Calculated properties

DFT-HSE06 run on TaKS₃ (space group P6₃mc, no. 186) finished: computed E_g = 0.6 eV
DFT-PBE run on GaLi₃ (space group Fm3̄m, no. 225) finished: calculated density = 2.34 g/cc, energy relative to competing phases = 16 meV/atom, E_coh = 2.08 eV per atom, electronic density of states at the Fermi level N(E_F) = 0.39 per eV per atom
r2SCAN+rVV10 run on NeMoI₃ (space group P6̄, no. 174) finished: computed E_g = 1.7 eV
DFT-r2SCAN run on Re₂Ta₃GeSi₂ (space group Cmcm, no. 63) finished: enthalpy of formation = -0.3 eV per atom
DFT-HSE06 run on SmNaS₂ (space group R3̄m, no. 166) (remark: 4f levels left out) finished: computed E_g = 3.0 eV
r2SCAN+rVV10 run on PbTlCsO₄ (space group P2/m, no. 10) finished: computed smallest direct band-gap energy E_g,dir = 1.51 eV
DFT-HSE06 run on chalcopyrite copper indium ditelluride finished: computed E_g = 1.0 eV; vs lab value: band gap 1.0 eV
DD-r2SCANH with spin-orbit coupling run on InCl (space group Fm-3m) finished: DD-r²SCANH direct–fundamental gap difference E_g,dir − E_g = 0.00 eV
DFT-r2SCAN run on Ni₅CoMgGe (space group Immm, no. 71) finished: magnetic moment per atom = 0.4 Bohr magnetons per atom
r2SCAN+rVV10 run on MoCoSr₂O₆ (space group R3̄, no. 148) finished: atomic volume = 12 A^3/atom
DD-RSH-CAM run on α-eucryptite (AlLiSiO₄) (space group R3, no. 146) finished: computed smallest vertical gap relative to the band gap E_g, both from DD-RSH-CAM = 0.11 eV
DFT-HSE06 run on TaLaBa₂O₆ (space group Fm3̄m, no. 225) finished: atomic volume = 16 A^3/atom
DFT-PBE run on LuPbCsF₆ (space group P2₁, no. 4) finished: magnetic moment per atom = 0.0 Bohr magnetons per atom
DFT-r2SCAN run on CaIr3In4 (space group P4/mmm) finished: calculated density = 10.35 g/cc, energy relative to competing phases = 38 meV/atom, E_coh = 4.48 eV per atom, electronic density of states at the Fermi level N(E_F) = 0.42 per eV per atom
rev-vdW-DF2 run on AgCO3 (space group Ama2) finished: calculated density = 3.73 g/cc, electronic density of states at the Fermi level N(E_F) = 0.377 per eV per atom
DFT-HSE06 run on SnPbTeSe (space group R3m, no. 160) finished: computed smallest direct band-gap energy E_g,dir = 0.41 eV